## cubic perovskite barium metastannate, Sr at the Ba position (Sr_Ba), on 1 of 7 sublattice sites
DFT (PBEsol) results
substitution energy: 0.19 eV

## open-framework elemental silicon (Si24) (Cmcm, No. 63), (001)-oriented surface, 12.8 Å slab, dangling bonds saturated with H
DFT (PBEsol) results
computed smallest direct gap: 0.536 eV
measured: bulk Si (Cmcm): smallest direct gap 1.51 eV (single crystal, optical absorption)

## orthorhombic VNb (100) surface (Cmmm, No. 65), film thickness 9.6 Å
DFT (PBE) results
surface energy: 2.25 J/m2

## tetragonal Cu4TiZrHf2Si8 (I4mm, No. 107)
DFT (PBE) results
formation energy: -0.47 eV/atom

## orthorhombic AlInAsSb (Pmm2, No. 25), neutral In on the Al site (In_Al), relative to the pure elements, supercell of 32 atoms
MACE-MPA-0 (machine-learned potential) results
formation energy: 0.27 eV

## monoclinic VHfTe4 (P2/m, No. 10), two-dimensional structure, 2L
DFT-LDA results
net magnetic moment: 0.21 μB/atom

## Sb2S3 (R-3m), sheet, 2 layers
DFT-LDA results
electron affinity: 5.46 eV

## β-GaInO3 (100) surface, film thickness 12.7 Å
DFT (PBEsol) results
surface energy: 0.51 J/m2

## MgCdZn2S4 (P3m1)
DFT (PBEsol) results
lattice constant a: 3.911 Å
lattice constant c: 12.88 Å
density: 3.850 g/cm³
mean distance to the nearest neighbour: 2.361 Å
shortest distance between two atoms: 2.315 Å

## monoclinic Al2Ga2As3P (Pm, No. 6)
WC results
energy of mixing from GaAlAs2 and GaAlP2 in the Pmc21 structure: 5.126 meV/atom

## NiFeB2, (010) surface slab, approximately 7 Å thick, indexed in the ordered unit cell, with Pd on the outermost Fe sites
r2SCAN meta-GGA results
net magnetic moment: 0.21 μB/atom

## hexagonal ZrSiC2 (11-20) surface (P63mc, No. 186), film thickness 6.6 Å
DFT (PBEsol) results
remark: doubtful: the cells may differ in a second way, such as a distortion that only some of them made, so their differences needn't come from the stated change
surface energy: 1.32 J/m2

## Zr5CN4 (R-3m), neutral Zr vacancy (site 1 of 3), 30-atom cell
DFT (PBEsol) results
density of states within about 0.4 eV of the Fermi level: 0.242 states/eV per atom

## rhombohedral Zr2CN (10-10) surface (R-3m, No. 166), film thickness 4.7 Å
DFT (PBEsol) results
mean distance to the nearest neighbour: 2.111 Å
distance between the film's outermost nuclei: 4.704 Å
shortest distance between two atoms: 2.013 Å

## cubic gallium monoarsenide (110) surface, film thickness 12.1 Å
DFT (PBEsol) results
surface energy: 0.69 J/m2
measured: surface energy 0.86 J/m² (zinc-blende, (110) face)

## hexagonal iron palladium (11-20) surface (P-6m2, No. 187), film thickness 5.4 Å
DFT (PBE) results
mean distance to the nearest neighbour: 2.503 Å
distance between the film's outermost nuclei: 4.167 Å
shortest distance between two atoms: 2.411 Å

## cadmium(II) telluride, (110) surface slab, thickness ≈ 14 Å, S substituted for the outermost Te
HSE06@PBE results
electron affinity: 4.22 eV

## hexagonal Mo3KTe3 (0001) surface (P63/m, No. 176), film thickness 4.6 Å
DFT (PBE) results
remark: doubtful: the gap is so narrow that the bands may be crossed or inverted
computed band gap: 0.07 eV

## PdSeO4 (C2/c), Ag substituting for Pd, 25% Ag
DFT (PBEsol) results
net spin moment of the cell: 1 μB
largest spin moment on one atom: 0.375 μB

## monoclinic ordered Ge0.8Si0.2 (C2/m, No. 12), neutral Ge-site vacancy (V_Ge) (site 4 of 4), cell size N_atoms = 30
DFT-LDA results
largest spin moment on one atom: 0.000 μB

## WSTe (P-6m2), Sb substituting for Te, 1 in 8
MACE-MPA-0+D3(BJ) (machine-learned potential) results
substitution energy: 0.41 eV

## fluorite-type cobalt disilicide (111) surface (Fm-3m, No. 225), film thickness 9.3 Å
r2SCAN meta-GGA results
computed band gap: 0.00 eV

## monoclinic Sn2Si4C5Ge (Pm, No. 6), In at the Sn position (In_Sn) (4-fold site), on 1 of 4 sublattice sites
r2SCAN meta-GGA results
lattice constant a: 4.617 Å
lattice constant b: 3.179 Å
lattice constant c: 10.81 Å
mean distance from the doped site to its 2 nearest neighbours: 2.355 Å
change in volume per atom: -0.166 %

## Cd2AsPSe6 (R3), sheet, 2 layers
HSE06@PBE results
computed smallest direct gap: 1.845 eV